First-principles data

According to N12, IrGa₄Al [I4/mcm] ((001) in-plane biaxial strain of -3.6%) has a volume per atom of 15.3 Å^3/atom.

At the HSE06 level, Ag2SiSeTe2 [Cmc21] (+1.6% biaxial strain in the (100) plane) shows a theoretical band gap Eg of 0.89 eV.

At the r²SCAN level, CsSrBiBr₆ [P3̄1c] shows a reciprocal of the direction-averaged inverse hole effective mass of 7.355 m_0.

At the r²SCAN level, NiZrGeAs [P4/nmm] ([110]–[001] shear strain: +1.5%) shows a density of states within about 0.2 eV of the Fermi energy of 0.597 states/eV per atom, a spin polarization ratio near the Fermi energy of -53.49 % and a largest on-site spin moment of 0.271 μ_B.

At the r²SCAN level, Ta₂TiO₆ [C2/m] (ordering with C2/m symmetry, 67% of pairs unlike) shows a magnetization M of 0.21 Bohr magnetons per atom.

In the lab, MnSn2 (I4/mcm) shows a volume of 20.13 Å³/atom (diffraction). At the LDA level, MnSn₂ [I4/mcm] shows a volume per atom of 18.0 Å^3/atom.

At the TASK level, Y2S2Se [Immm] (on the lattice of Bi2S2Se) (remark: doubtful) shows a reciprocal of the direction-averaged inverse hole effective mass of 0.869 m_0.

According to PBEsol+D3(BJ), CeGa [Cmcm] has a density of states within about 0.2 eV of the Fermi energy of 2.999 states/eV per atom, an avg. Fermi velocity vF of 0.890 10⁵ m/s, a spin polarization ratio near the Fermi energy of 63.23 % and a largest on-site spin moment of 0.613 μ_B.

When unstrained Mn3Ge (phase not stated) is measured, the band gap is 0 eV (a metal, no gap). According to GGA-PBEsol, Mn₃Ge [Pm3̄m] ([001]–[110] shear strain: +1.5%) has a theoretical band gap Eg of 0.00 eV.

According to GGA-PBEsol, Cs₂ScAlC₄O₁₂ [P1̄] has a ΔEf of -2.10 eV atom⁻¹.

According to r2SCAN+D3(BJ), FeCl₂F₆ [R3̄] (using the OsCl₂F₆ cell parameters) (remark: doubtful: the average over energy may be far from the value at the Fermi level itself, and can even change the other way) has a density of states within about 0.2 eV of the Fermi energy of 0.614 states/eV per atom.

According to r2SCAN-L, Hg₃CdS₂Se₂ [R3̄m] (remark: doubtful: it includes the strain energy of another functional's geometry) has a ΔEf of -0.20 eV atom⁻¹.